{"formula": "In3Al2AsSb4", "sg": "Cm, #8", "case": "neutral Sb on the In site (SbIn) (site 3 of 3), 30-atom supercell", "xc": "r²SCAN0", "theoretical max. energy gap near E_F [eV]": 1.388, "theoretical ε(lowest unoccupied) − ε(highest occupied) [eV]": 1.388}
{"formula": "beta-Si3N4", "sg": "P63/m", "case": "S substituting for N (site 2 of 2), 1 in 24", "xc": "r²SCAN+D3(BJ)", "theoretical max. energy gap near E_F [eV]": 3.689, "theoretical ε(lowest unoccupied) − ε(highest occupied) [eV]": 0.000, "measured": "undoped Si3N4 (amorphous): band gap 5.0 eV (approximate value)"}
{"formula": "indium gallium zinc oxide", "sg": "R3m, #160", "case": "Si substituting for Ga (SiGa), 1 of 4 replaced", "xc": "GGA-PBEsol", "theoretical max. energy gap near E_F [eV]": 1.205, "theoretical ε(lowest unoccupied) − ε(highest occupied) [eV]": 0.000, "measured": "undoped InGaZnO4 (R-3m): band gap 3.27 eV (powder, optical gap)"}
{"formula": "elemental silicon-I", "case": "substitutional Li atom (LiSi), 1 of 32 replaced", "xc": "GGA-PBE", "remark": "doubtful", "theoretical max. energy gap near E_F [eV]": 0.230, "measured": "undoped Si (diamond cubic, Fd-3m): band gap 1.12 eV (300 K, absorptance spectroscopy with Tauc analysis)"}
{"formula": "Ti2GeSiO8", "sg": "C2, #5", "case": "neutral O vacancy defect (VO) (site 2 of 4), 24-atom supercell", "xc": "GGA-PBEsol", "theoretical max. energy gap near E_F [eV]": 2.728, "theoretical ε(lowest unoccupied) − ε(highest occupied) [eV]": 2.728}
{"formula": "TiSnS4", "sg": "P-3m1, #164", "case": "neutral S vacancy defect (VS) (next to 3 Sn), 24-atom supercell", "xc": "r²SCANh", "theoretical max. energy gap near E_F [eV]": 0.974, "theoretical ε(lowest unoccupied) − ε(highest occupied) [eV]": 0.974}
{"formula": "GaAl5Sb6", "sg": "Pm, #6", "case": "Sn substituting for Al (SnAl) (site 2 of 5), 1 of 10 replaced", "xc": "GGA-PBEsol", "theoretical max. energy gap near E_F [eV]": 0.248, "theoretical ε(lowest unoccupied) − ε(highest occupied) [eV]": 0.000}
{"formula": "proustite (silver orthothioarsenite)", "case": "Pb substituting for As (PbAs), 1 of 4 replaced", "xc": "GGA-PBEsol", "theoretical max. energy gap near E_F [eV]": 0.753, "theoretical ε(lowest unoccupied) − ε(highest occupied) [eV]": 0.000, "measured": "undoped Ag3AsS3 (R3c): optical gap 2.01 eV (with the transitions taken as indirect, at an unstated temperature, from a Tauc plot)"}
{"formula": "Hg2SeTe", "sg": "R3m, #160", "xc": "PBE+D3", "theoretical max. energy gap near E_F [eV]": 0.215, "theoretical ε(lowest unoccupied) − ε(highest occupied) [eV]": 0.000}
{"formula": "MgHgZnTe3", "sg": "P3m1, #156", "case": "neutral Hg on the Zn site (HgZn), 24-atom supercell", "xc": "HSE06@PBE", "theoretical max. energy gap near E_F [eV]": 1.097, "theoretical ε(lowest unoccupied) − ε(highest occupied) [eV]": 1.097}
{"formula": "alpha-lithium metaaluminate", "xc": "HSE06@PBE", "theoretical max. energy gap near E_F [eV]": 8.011, "theoretical ε(lowest unoccupied) − ε(highest occupied) [eV]": 8.011}
{"formula": "Sn3N4", "sg": "P31c", "case": "C substituting for N (site 4 of 4), 1 in 16", "xc": "PBEsol+D3", "theoretical max. energy gap near E_F [eV]": 0.368, "theoretical ε(lowest unoccupied) − ε(highest occupied) [eV]": 0.368, "measured": "undoped Sn3N4 (γ, spinel, Fd-3m): band gap 1.55 eV"}
{"formula": "Sr2HfSnO6", "sg": "C2/m", "case": "neutral Sr vacancy, 30-atom cell", "xc": "LDA", "theoretical max. energy gap near E_F [eV]": 4.363, "theoretical ε(lowest unoccupied) − ε(highest occupied) [eV]": 0.000}
{"formula": "MoSSe", "sg": "Pnma", "case": "neutral Se-on-S antisite, 24-atom cell", "xc": "HSE06@PBE", "theoretical max. energy gap near E_F [eV]": 1.326, "theoretical ε(lowest unoccupied) − ε(highest occupied) [eV]": 1.326, "measured": "MoSSe (Janus 1H monolayer, P3m1): optical gap 1.75 eV (monolayer, 77 K, photoluminescence)"}
{"formula": "GaAlPAs", "sg": "R3m, #160", "case": "Fe substituting for Ga (FeGa), 1 of 7 replaced", "xc": "B3LYP", "theoretical max. energy gap near E_F [eV]": 1.933, "theoretical ε(lowest unoccupied) − ε(highest occupied) [eV]": 1.933, "total spin moment per cell [μB]": 5, "maximum local spin moment [μB]": 3.516}
{"formula": "yttrium monoaluminate", "sg": "R32, #155", "case": "Sn substituting for Al (SnAl), 1 of 8 replaced", "xc": "HSE", "theoretical max. energy gap near E_F [eV]": 2.746, "theoretical ε(lowest unoccupied) − ε(highest occupied) [eV]": 1.260, "total spin moment per cell [μB]": 1, "maximum local spin moment [μB]": 0.156}
{"formula": "Be3ZnTe4", "sg": "R3m", "case": "Ag dopant on a Be site (site 1 of 3), 1 out of 12", "xc": "PBE0", "remark": "doubtful: the k-mesh, or the interpolation on it, may be too coarse", "theoretical max. energy gap near E_F [eV]": 2.302}
{"formula": "Al2BP3", "sg": "P3m1, #156", "case": "Se substituting for P (SeP) (next to 4 Al), 16.7% Se-doped", "xc": "AM05", "theoretical max. energy gap near E_F [eV]": 0.239, "theoretical ε(lowest unoccupied) − ε(highest occupied) [eV]": 0.000}
{"formula": "Mg4SiGe", "sg": "P4/mmm, #123", "case": "Bi substituting for Mg (BiMg), 1 of 16 replaced", "xc": "r²SCAN", "theoretical max. energy gap near E_F [eV]": 0.272, "theoretical ε(lowest unoccupied) − ε(highest occupied) [eV]": 0.000}
{"formula": "WMoSe2S2", "sg": "P3m1, #156", "case": "neutral Se vacancy defect (VSe) (site 3 of 4), 36-atom supercell", "xc": "GFN1-xTB (tight binding)", "remark": "doubtful: it relaxed to a cell whose proportions differ from the given one's by over 8%", "theoretical max. energy gap near E_F [eV]": 0.422, "theoretical ε(lowest unoccupied) − ε(highest occupied) [eV]": 0.422, "measured": "WMoSe2S2 (alloy, P63/mmc): optical gap 1.74 eV (nanostructure, UV-Vis absorbance)"}
{"formula": "SnGe4SiN8", "sg": "C2/m, #12", "xc": "revPBE", "theoretical max. energy gap near E_F [eV]": 1.540, "theoretical ε(lowest unoccupied) − ε(highest occupied) [eV]": 1.540}
{"formula": "rhombohedral sodium metaniobate", "sg": "R3c, #161", "case": "F substituting for O (FO), 1 of 18 replaced", "xc": "r²SCANh", "theoretical max. energy gap near E_F [eV]": 2.683, "theoretical ε(lowest unoccupied) − ε(highest occupied) [eV]": 0.000, "maximum local spin moment [μB]": 0.152, "measured": "undoped NaNbO3 (Pbcm): band gap 3.4 eV (photoconductivity)"}
{"formula": "WMo3S4Te4", "sg": "Pm", "xc": "rev-vdW-DF2", "theoretical max. energy gap near E_F [eV]": 0.531, "theoretical ε(lowest unoccupied) − ε(highest occupied) [eV]": 0.531}
{"formula": "CaMgTe2", "sg": "P3m1, #156", "case": "neutral Ca vacancy defect (VCa), 36-atom supercell at +1.2% (0001) epitaxial strain", "xc": "HSE06@PBE", "remark": "doubtful", "theoretical max. energy gap near E_F [eV]": 1.353}